Calculated properties

| compound | space group | case | functional | remark | calculated band gap [eV] | measured |
|---|---|---|---|---|---|---|
| RhPtLa₂P₂ | No. 187 | - | optB86b-vdW | - | 0.00 | - |
| Sr2OI2 | Ibam | +1% biaxial strain in the (100) plane | HSE06 | - | 4.36 | - |
| GaS | No. 166 | -1% uniaxial strain along [0001] | TPSSh | - | 2.22 | GaS (3-layer polytype, R-3m): band gap = 2.55 eV (film, room-temperature photoluminescence) |
| CdZn₂MgSTe₃ | No. 6 | - | evGW@r2SCAN | - | 2.17 | - |
| NiFe₂Mn | No. 139 | +2% biaxial strain in the (001) plane, other dimensions held | r²SCAN | doubtful: it relaxed to a cell whose proportions differ from the given one's by over 8% | 0.00 | - |
| Te₃SeO₈ | No. 6 | - | SCAN+rVV10 | - | 3.58 | - |
| NbHfScO₆ | No. 163 | - | DD-RSH-CAM | - | 5.82 | - |
| tetradymite-type Bi₂Te₂Se | No. 166 | +5.4% shear strain between [11-20] and [1-100] | evGW0@r2SCAN | - | 0.56 | unstrained Bi2Te2Se (R-3m): band gap = 0.3 eV |
| NbAlO₄ | No. 65 | +1.5% uniaxial strain along [100] | DD-PBE0 | - | 3.24 | - |
| zhangpeishanite (BaFCl) | - | +1.2% shear strain between [001] and [110] | HSE06 | - | 6.82 | - |
| GaBa₂O₃Br | No. 129 | on the lattice of Ba2InO3Br | HSE06 | - | 2.87 | - |
| As₃BN₄ | No. 215 | on the lattice of In3BN4 | sX-LDA | - | 0.00 | - |